| compound | symmetry | method | mean atomic volume [A^3/atom] | expt. |
|---|---|---|---|---|
| Ra2CuWO6 | I4/mmm | r2SCAN+U | 14.2 | - |
| K4P3 | Cmcm, No. 63 | r2SCAN+rVV10 | 29.3 | volume 29.86 Å³/atom (diffraction) |
| CsRbV2O6 | C2/c | r2SCAN | 19.7 | - |
| Sr2SbI | R-3m, No. 166 | r2SCAN+rVV10 | 39.3 | - |
| PuIr6Si4 | P-6m2 | r2SCAN | 14.8 | - |
| CaLaSn | P4/nmm | r2SCAN | 33.3 | - |
| Rb3NiNp2O9 | P-3m1, No. 164 | r2SCAN+U | 14.6 | - |
| Mg3PdGa3 | C2/m, No. 12 | r2SCAN | 17.9 | - |
| LaYO2 | R-3m | r2SCAN | 20.9 | - |
| C16H17NO | P2_1, No. 4 | r2SCAN+rVV10 | 8.6 | - |
| Na3Cd2HfO6 | C2/m, No. 12 | r2SCAN | 12.7 | - |
| orthorhombic Pb2MnWO6 | Pnma, No. 62 | r2SCAN+U | 13.8 | - |
| Cs3PaNp2S6 | C2/m, No. 12 | r2SCAN+rVV10 | 29.8 | - |
| Mg8Ga3 | P-1 | r2SCAN | 20.2 | - |
| LiAlF4 | C2/c | r2SCAN | 11.7 | - |
| NiCr2GeO6 | R3 | r2SCAN+U | 9.7 | - |
| Ba3BiO | Pm-3m | r2SCAN+rVV10 | 31.7 | - |
| LaPd2ZnAl | I-4m2, No. 119 | r2SCAN | 19.6 | - |
| Co4CuGa5 | P4/mmm, No. 123 | r2SCAN | 11.9 | - |
| MnUSe3 | Cmcm, No. 63 | r2SCAN | 23.1 | volume 22.84 Å³/atom (diffraction) |
| Fr2KTbI6 | Fm-3m, No. 225 | r2SCAN+rVV10 | 49.3 | - |
| FrRbSb3 | Fmmm, No. 69 | r2SCAN+rVV10 | 45.5 | - |
| LiLa2CrO6 | P-1, No. 2 | r2SCAN+U | 13.9 | - |
| PrNiGe2 | Cmcm, No. 63 | r2SCAN | 18.8 | - |